First-principles data

Task: estimate the GGA-PBEsol result for monoclinic ordered Ba0.2Ca0.8Te (C2/m) ((001) in-plane biaxial strain of -4.5%, no out-of-plane cell relaxation).
Answer: theoretical direct gap E_g,dir 1.708 eV

Task: estimate the DD-r2SCANH+SOC result for BaS2O6 (R3) (on the lattice of CaS2O6).
Answer: theoretical direct gap E_g,dir 9.962 eV

Measurements on GeO2 (P42/mnm) find a band gap of 4.68 eV (rutile, 10 K, optical absorption).
Q: What does SCAN0 give for rutile GeO2?
A: The theoretical direct gap E_g,dir is 4.900 eV.

Q: What does GW (G0W0 from HSE06) give for trigonal PtHgS2 (P3m1)?
A: The theoretical direct gap E_g,dir is 1.980 eV.